Simulation summary

Q: What does HSE give for a neutral Te-on-Au antisite in AuSn3Te4 [R3m] (32-atom cell)?
A: The electronic DOS in a window of about ±0.4 eV centered on the Fermi energy is 0.234 states/eV per atom.

Q: What does MS2 give for cubic Co2FeSi [Pm-3m, No. 221]?
A: The electronic DOS in a window of about ±0.4 eV centered on the Fermi energy is 0.480 states/eV per atom, the spin polarization ratio near the Fermi energy is -34.25 % and the maximum atom-resolved spin moment is 3.075 Bohr magnetons.
Experiment gives Co2FeSi (L2_1 full Heusler, Fm-3m) an ordered moment of 2.6 μB (for Fe, 300 K, XMCD at L2).

Q: What does GGA-PBEsol give for a neutral Pd-on-Tl antisite in YPdTl [P31m] (27-atom cell)?
A: The electronic DOS in a window of about ±0.4 eV centered on the Fermi energy is 0.621 states/eV per atom.

Task: estimate the LDA result for Co2NiAl5 [R-3m].
Answer: electronic DOS in a window of about ±0.4 eV centered on the Fermi energy 0.880 states/eV per atom, spin polarization ratio near the Fermi energy -44.15 % and maximum atom-resolved spin moment 1.202 Bohr magnetons

Q: What does r2SCAN+rVV10+SOC give for a neutral interstitial C atom in cubic RuAl12 [Im-3, No. 204] (26 atoms/cell)?
A: The electronic DOS in a window of about ±0.4 eV centered on the Fermi energy is 0.301 states/eV per atom.

Q: What does LDA give for lacunar spinel Ti4GaS8?
A: The electronic DOS in a window of about ±0.4 eV centered on the Fermi energy is 0.651 states/eV per atom.

Q: What does AM05 give for a Pd substitutional on Cu (next to 6 Hf and 3 Zn) in trigonal HfCuZn [P31m, No. 157] (1-in-9 replacement)?
A: The electronic DOS in a window of about ±0.4 eV centered on the Fermi energy is 0.621 states/eV per atom.

Task: estimate the TM result for orthorhombic ZrMoN2 [Pnma, No. 62].
Answer: electronic DOS in a window of about ±0.4 eV centered on the Fermi energy 0.306 states/eV per atom

Q: What does GGA-PBEsol give for an Ag substitutional on Rh in Heusler Rh2NiSn (1-in-16 replacement)?
A: The electronic DOS in a window of about ±0.4 eV centered on the Fermi energy is 1.253 states/eV per atom, the cell spin magnetic moment is 5.788 Bohr magnetons and the maximum atom-resolved spin moment is 0.510 Bohr magnetons.

Q: What does HISS give for tetragonal Ti2IrPtCu2Al2 [P-4m2, No. 115]?
A: The electronic DOS in a window of about ±0.4 eV centered on the Fermi energy is 0.409 states/eV per atom.

Q: What does rVV10 give for hexagonal CaYPd6 [P-6m2, No. 187]?
A: The electronic DOS in a window of about ±0.4 eV centered on the Fermi energy is 0.780 states/eV per atom.

Task: estimate the r2SCAN+SOC result for a neutral La vacancy defect (16-fold site) in tetragonal La2Pd5Zn2 [P4/mmm, No. 123] (36 atoms/cell).
Answer: electronic DOS in a window of about ±0.4 eV centered on the Fermi energy 0.355 states/eV per atom

Q: What does GGA-PBEsol give for a neutral native Ge interstitial in monoclinic Mo2Ge3 [C2/m, No. 12] (30 atoms/cell)?
A: The electronic DOS in a window of about ±0.4 eV centered on the Fermi energy is 0.559 states/eV per atom.

Q: What does LDA give for ZrTiV2N4 [R3m]?
A: The electronic DOS in a window of about ±0.4 eV centered on the Fermi energy is 0.625 states/eV per atom.

Q: What does LDA give for a neutral Ru vacancy (8-fold site) in Ru2RhNi2Al5 [P4mm] (40-atom cell)?
A: The electronic DOS in a window of about ±0.4 eV centered on the Fermi energy is 0.419 states/eV per atom.

Task: estimate the BEEF-vdW result for a vanadium substitutional on Ir (site 2 of 2) in orthorhombic TaIr [Pmma, No. 51] (dopant: V, 16.7%).
Answer: electronic DOS in a window of about ±0.4 eV centered on the Fermi energy 0.733 states/eV per atom

Task: estimate the GGA-PBEsol result for W5MoN6 [P3m1].
Answer: electronic DOS in a window of about ±0.4 eV centered on the Fermi energy 0.656 states/eV per atom

Task: estimate the LDA result for trigonal platinum ditelluride (PtTe2) [P-3m1, No. 164].
Answer: electronic DOS in a window of about ±0.4 eV centered on the Fermi energy 0.417 states/eV per atom

Q: What does optB88-vdW give for a neutral Pt vacancy defect (site 2 of 4) in tetragonal Hf2Pt9Sb [P4/mmm, No. 123] (24 atoms/cell)?
A: The electronic DOS in a window of about ±0.4 eV centered on the Fermi energy is 0.423 states/eV per atom.

Task: estimate the GGA-PBEsol result for a Nb substitutional on Sc (next to 4 In and 8 Sc) in tetragonal ordered Sc3In0.5Ga0.5 [P4/mmm, No. 123] (1-in-24 replacement).
Answer: electronic DOS in a window of about ±0.4 eV centered on the Fermi energy 1.294 states/eV per atom

Task: estimate the GGA-PBEsol result for neutral antisite La on the Sn sublattice in tetragonal La5AgSn2 [I4/mmm, No. 139] (32 atoms/cell).
Answer: electronic DOS in a window of about ±0.4 eV centered on the Fermi energy 1.138 states/eV per atom

Task: estimate the HSE result for a neutral Cr vacancy in NbWCr2 [P4/mmm] (32-atom cell).
Answer: electronic DOS in a window of about ±0.4 eV centered on the Fermi energy 0.592 states/eV per atom

Task: estimate the GGA-PBEsol result for a Cs substitutional on Rb in orthorhombic Rb2CoS2 [Ibam, No. 72] (1-in-12 replacement) (remark: not the ground state).
Answer: electronic DOS in a window of about ±0.4 eV centered on the Fermi energy 0.598 states/eV per atom, spin polarization ratio near the Fermi energy -74.30 %, cell spin magnetic moment 18 Bohr magnetons and maximum atom-resolved spin moment 2.174 Bohr magnetons

Q: What does r2SCAN+SOC give for a Pb substitutional on In in tetragonal Y3Ru2In [P4/mmm, No. 123] (1-in-4 replacement)?
A: The electronic DOS in a window of about ±0.4 eV centered on the Fermi energy is 0.485 states/eV per atom.